Calculated properties

crystal  symmetry  functional  result  experimental value
Hg2CdSe3  Imm2  HSE  calculated smallest direct gap 0.37 eV  -
Sr2V3O9  Cc  HSE  calculated smallest direct gap 3.15 eV  -
tetradymite-type Sb2Te2Se  R-3m  HSE06+D3  calculated smallest direct gap 0.30 eV; ρ 6.49 g/cc; formation energy with respect to competing phases -8 meV/atom  band gap 0.34 eV (296 K, optical transmission)
BiSbTe2S  R3m  HSE06+D3  calculated smallest direct gap 0.38 eV; bandgap calculated with spin–orbit coupling (SOC) 0.36 eV; ρ 7.19 g/cc; formation energy with respect to competing phases 4 meV/atom  -